Computed values

1. O2Si (C222_1, No. 20), biaxially strained by -1.5% in the (100) plane: HSE calculated band gap 7.6 eV; vs measured: unstrained O2Si (P3221): optical gap 9.65 eV (low-loss EELS onset)
2. As3BGa2 (P3m1, No. 156), biaxially strained by +2% in the (0001) plane: r²SCAN calculated band gap 0.2 eV
3. NTa (I4_1md, No. 109), biaxially strained by -1% in the (001) plane: AM05 calculated band gap 0.5 eV; vs measured: unstrained NTa (ε, hexagonal B35): band gap 0 eV (a metal, no gap)
4. STeW (P-6m2, No. 187), external pressure of 1.5 GPa: PBE0 (remark: doubtful: the step to a band edge, which was taken from another method's bands, may not hold here) calculated band gap 1.0 eV
5. ordered ZnS0.5Se0.5 (P-4m2, No. 115), biaxially strained by -1.5% in the (100) plane: GGA-PBEsol calculated band gap 1.5 eV
6. ReS2Se2Ti (P-6m2, No. 187), cell parameters taken from WReS2Se2: GGA-PBEsol calculated band gap 0.0 eV
7. Se2Sn, isolated sheet: GGA-PBE calculated band gap 0.8 eV
8. GaInO6Y2 (P-6m2, No. 187), biaxially strained by +1% in the (0001) plane: GGA-PBEsol calculated band gap 2.3 eV
9. GaAs (F-43m), on the lattice of GaP: PBEsol+SOC calculated band gap 1.0 eV; vs measured: unstrained GaAs (F-43m): band gap 1.35 eV (direct)
10. 8H-SZn, biaxially strained by +2.4% in the (0001) plane: HSE06@PBE calculated band gap 3.0 eV; vs measured: unstrained SZn (8H, P63mc): band gap 3.83 eV
11. In (Fm-3m): WC+SOC calculated band gap 0.0 eV; vs measured: In (I4/mmm): band gap 0 eV (a metal, no gap)
12. MoNSiTa (R3m, No. 160), external pressure of 1.5 GPa: GGA-PBE calculated band gap 0.0 eV
13. O2Zr (P4_2/nmc, No. 137), biaxially strained by -0.5% in the (001) plane: GGA-PBEsol calculated band gap 4.0 eV; vs measured: unstrained O2Zr (tetragonal, P42/nmc): band gap 5.8 eV
14. ferroelectric LiTaO3 (R3c): HSE06@PBE calculated band gap 5.7 eV; vs measured: band gap 4.7 eV
15. SeBr4 (P212121): TASK calculated band gap 2.0 eV
16. ordered Sn0.5Ge0.5O2 (Pnc2, No. 30): GGA-PBE calculated band gap 1.2 eV
17. ordered Sc0.5In0.5N (P4/mmm, No. 123): LDA calculated band gap 0.6 eV
18. 4H-I2Pb: r²SCAN calculated band gap 2.6 eV; vs measured: I2Pb (P63mc): band gap 2.46 eV (nanostructure, 6 nm, band-edge photoluminescence peak wavelength)
19. YInGa2O6 (Cm): RPBE calculated band gap 2.1 eV
20. Sc2BiFeO6 (Cm): B3LYP calculated band gap 3.3 eV
21. Ag2HgI4 (I-4), +2.4% biaxial strain in the (001) plane: HSE06@PBE calculated band gap 2.2 eV; vs measured: Ag2HgI4 (I-4): band gap 2.45 eV (nanostructure, diffuse reflectance)
22. HfO9Pb3Sn2 (Cmmm, No. 65): PBE0 calculated band gap 4.5 eV
23. Ge2SrZn2 (I4/mmm, No. 139), biaxially strained by -2% in the (001) plane: r²SCAN calculated band gap 0.0 eV; vs measured: unstrained Ge2SrZn2 (I4/mmm): band gap 0 eV (metallic, no gap)
24. AgInTe2 (P4/mmm): HSE calculated band gap 0.0 eV; vs measured: AgInTe2 (I-42d): band gap 1.03 eV